Simulation summary

| Compound | Space group | Case | Theory | Remark | Highest zone-center phonon frequency [cm-1] | measured |
|---|---|---|---|---|---|---|
| Li2CdPb | Fm-3m | - | GGA-PBE | without LO-TO splitting | 291 | - |
| rock-salt LaAs | - | [111] axis strained by +1%, remaining dimensions unchanged | GGA-PBEsol | without LO-TO splitting | 129 | - |
| K2HgSnCl6 | P4/mmm | - | MACE-MPA-0 (machine-learned potential) | without LO-TO splitting | 208 | - |
| cubic ZnS | - | - | PET-OMat-S (machine-learned potential) | without LO-TO splitting | 260 | highest zone-centre phonon 277 cm⁻¹ (Raman scattering at room temperature) |
| Ba4Zr3SnO12 | P4/mmm | - | GGA-PBEsol | without LO-TO splitting | 720 | - |
| InGaSSe | P-6m2 | -0.75% biaxial strain in the (0001) plane | PET-OMAD-S+D3(BJ) (machine-learned potential) | without LO-TO splitting | 329 | - |
| CoNiGe4 | R-3m | - | LDA | without LO-TO splitting | 247 | - |
| LaAg2Al3 | P6/mmm | - | GGA-PBEsol | without LO-TO splitting | 382 | - |